DFT results

DFT (PBEsol) predicts that a (011) slab of orthorhombic Th5AsSe4 in Immm has a surface energy γ of 1.06 J m⁻².
DFT (r2SCAN) gives a (211) slab of tetragonal niobium iron phosphide Nb4FeP in P4/mcc a vacuum work function of 4.12 eV.
DFT (r2SCAN) gives a (105) slab of tetragonal bismuth thorium nitride BiTh2N2 in I4/mmm a vacuum work function of 3.24 eV.
hybrid DFT (HSE06) gives orthorhombic magnesium orthosilicate (Mg2SiO4) in Pbam an average volume per atom of 8.8 A^3/atom. In experiments on Mg2SiO4 (Pnma), the volume is 10.37 Å³/atom (diffraction).
the study of a defect (r2SCAN+rVV10, against HSE06's band edges) gives a vacancy on the Bi sublattice (V_Bi) in rhombohedral bismuth scandium sulfide Bi3ScS6 in R-3 a formation energy of the defect with the Fermi level at mid-gap, under growth conditions that favour it of 1.16 eV.
DFT (r2SCAN) gives a (121) slab of orthorhombic scandium gold nitride Sc3AuN in Imma a vacuum work function of 2.78 eV.
a hydrogen-like model (on r2SCAN+rVV10's band mass) predicts that Cd on Ag's site in LaAgZnAs2 in P3m1 (remark: a hydrogen-like estimate) has a HSE06 ionization energy of the deepest defect level, measured from the nearer band edge of 0.01 eV and an impurity donor depth below the bottom of the conduction band with the HSE06 hybrid functional of 0.01 eV.
DFT (r2SCAN) gives a (102) slab of tetragonal bismuth scandium oxide BiSc2O2 in I4/mmm a surface energy γ of 0.83 J m⁻².
DFT (r2SCAN) gives trigonal scandium hafnium nitride ScHfN in P3m1 (remark: the magnetic order is undecided) a maximum atomic magnetic moment μ_max of 0.11 Bohr magnetons, a μ_0M_s of 0.08 T and an absolute value of the spin polarization at EF of 55 %.
DFT (r2SCAN) gives the (21-31) surface of Zr6N in P-31m a surface energy γ of 1.88 J m⁻².
r2SCAN+rVV10 gives tetragonal intermetallic Mg8Pd in I4/mmm a proportion of the equilibrium crystal habit covered by {001} faces of 4.1 %.
DFT (r2SCAN) gives monoclinic potassium copper sulfide KCu2S3 in P21/c a formation energy from the elements of -0.50 eV/atom.